[r2SCAN+SOC] monoclinic InPt₄ [C2/c], Cd atom occupying an In lattice site, 1 in 6 (remark: doubtful: it includes the strain energy of another functional's geometry): substitutional energy = 0.63 eV
[r2SCAN] Ti2V2C3 [C2/m], (001) surface, 4.9 Å film (remark: doubtful: it includes the strain energy of another functional's geometry): γ_surf = 2.61 J/m^2
[r2SCAN] NiVO4 [C2/m]: unit-cell edge length a = 11.51 Å, unit-cell edge length b = 3.675 Å, lattice parameter c = 6.484 Å, ρ = 4.400 g/cm³, mean nearest-neighbor separation = 1.759 Å, β angle of the conventional unit cell = 107.2 deg
[r2SCAN] Mg4In2N [I41/amd], neutral Mg vacancy (11-fold site), 28-atom cell, from the pure elements: formation energy = 1.32 eV
[vdW-DF-C09] (010)-oriented orthorhombic Cl₃Li₂Tl surface [Immm], 7.7 Å film: ionization energy = 6.06 eV
[MACE-MPA-0 (machine-learned potential)] orthorhombic IrNb₂PdSi₂ [Pmc2₁]: lowest optical phonon frequency at Γ (imaginary shown as negative) = 87.64 cm^-1
[r2SCAN] BaAs2P [C2/m], (001) surface, 4.5 Å film: EA = 1.94 eV
[SevenNet-0 (machine-learned potential)] hexagonal Al₃La₃RhSn₂ [P6̄2m] (remark: without LO-TO splitting): top zone-centre optical mode = 269 cm^-1
[PBEsol+U] LiCrGe2O6 [C2/c]: highest spin magnetic moment among all atomic sites = 2.961 Bohr magnetons [measured: LiCrGe2O6 (P21/c): ordered moment 2.33 μB (for Cr)]
[r2SCAN] 6H-SZn [P6₃mc], Ni atom occupying a Zn lattice site (site 2 of 3), 1 in 18: total magnetic moment per cell = 2 Bohr magnetons, highest spin magnetic moment among all atomic sites = 1.376 Bohr magnetons
[PBEsol] (110)-oriented orthorhombic Fe₄Ni₅Pd surface [Pmmm], 4.1 Å film: work function Φ = 4.99 eV
[HSE06] monoclinic Hg₆Se₃Te₄Zn [Cm], neutral Se self-interstitial, 42-atom cell, from the pure elements (remark: doubtful: it includes the strain energy of another functional's geometry): formation energy = 1.21 eV